DFT results

| formula | symmetry | system | method | remark | result | experiment |
|---|---|---|---|---|---|---|
| bcc W | - | - | PBEsol | - | DOS near E$_F$ (about ±0.2 eV) 0.450 states/eV per atom; average band velocity magnitude at E$_F$ 8.363 10⁵ m/s; shear modulus (VRH average) 154.8 GPa; VRH Young's modulus 401.2 GPa; C$_{11}$ 547.0 GPa; C$_{12}$ 217.2 GPa | shear modulus = 150 GPa (approximate), Young's modulus = 410 GPa (bcc, 293 K), C11 = 523.3 GPa (single crystal, 298 K), C12 = 204.4 GPa (single crystal, 300 K) |
| rhombohedral ordered Zr$_{0.5}$Ti$_{0.5}$N | R$\bar{3}$m | - | SCAN | - | DOS near E$_F$ (about ±0.2 eV) 0.392 states/eV per atom; average band velocity magnitude at E$_F$ 6.841 10⁵ m/s | - |
| α-Sn | Fd$\bar{3}$m | under uniaxial strain of -2% in the [111] direction | PW91+SOC | - | DOS near E$_F$ (about ±0.2 eV) 0.070 states/eV per atom | - |
| AlTi$_2$C MAX phase | - | under 10 GPa | PBE | - | DOS near E$_F$ (about ±0.2 eV) 0.349 states/eV per atom | - |
| trigonal Ag$_2$O | P$\bar{3}$m1 | fixed Ti$_2$O cell | LDA | - | DOS near E$_F$ (about ±0.2 eV) 0.500 states/eV per atom; average band velocity magnitude at E$_F$ 4.906 10⁵ m/s | - |
| tetragonal Al$_5$RuTi$_2$ | P4/mmm | fixed W$_2$RuAl$_5$ cell | LAK | - | DOS near E$_F$ (about ±0.2 eV) 0.743 states/eV per atom | - |
| hexagonal AlGaLi | P6$_3$/mmc | - | PBE | - | DOS near E$_F$ (about ±0.2 eV) 0.306 states/eV per atom | - |
| cubic Nb | Im$\bar{3}$m | under uniaxial strain of -3% in the [110] direction | LDA | - | DOS near E$_F$ (about ±0.2 eV) 1.499 states/eV per atom; average band velocity magnitude at E$_F$ 5.601 10⁵ m/s | - |
| body-centered cubic V | - | - | r²SCAN | - | DOS near E$_F$ (about ±0.2 eV) 1.694 states/eV per atom; average band velocity magnitude at E$_F$ 4.052 10⁵ m/s | - |
| α-Cr | - | - | PBEsol | - | DOS near E$_F$ (about ±0.2 eV) 0.688 states/eV per atom; average band velocity magnitude at E$_F$ 5.371 10⁵ m/s; shear modulus (VRH average) 130.6 GPa; VRH Young's modulus 339.9 GPa; C$_{11}$ 533.3 GPa; C$_{12}$ 160.6 GPa | shear modulus = 117 GPa (bcc), Young's modulus = 277 GPa, C11 = 350 GPa (bcc), C12 = 67.8 GPa (bcc, single crystal, 298 K, adiabatic) |
| trigonal Ga$_3$Pt$_2$ | P$\bar{3}$m1 | fixed Pt$_2$Al$_3$ cell | PW91 | - | DOS near E$_F$ (about ±0.2 eV) 0.228 states/eV per atom | - |
| orthorhombic CuIrW$_2$ | Pmm2 | - | PBE | - | DOS near E$_F$ (about ±0.2 eV) 0.638 states/eV per atom; average band velocity magnitude at E$_F$ 4.026 10⁵ m/s | - |
| tetragonal SnS | P4$_2$/mmc | - | PBEsol | - | DOS near E$_F$ (about ±0.2 eV) 0.501 states/eV per atom; average band velocity magnitude at E$_F$ 4.939 10⁵ m/s | - |
| tetragonal Al$_3$Cu | I4/mmm | - | r²SCAN | - | DOS near E$_F$ (about ±0.2 eV) 0.330 states/eV per atom; average band velocity magnitude at E$_F$ 13.09 10⁵ m/s | - |
| β-PtAl | - | - | PBEsol | - | DOS near E$_F$ (about ±0.2 eV) 0.331 states/eV per atom; Drude plasma energy ħω_p averaged over directions 8.030 eV; bulk resistivity × MFP, directional mean 8.017 10⁻¹⁶ Ω m² | - |
| tetragonal Hf$_2$Ge | I4/mcm | +2.4% equibiaxial strain in (001) | PBE | doubtful: the k-mesh, or the interpolation on it, may be too coarse | DOS near E$_F$ (about ±0.2 eV) 0.305 states/eV per atom | - |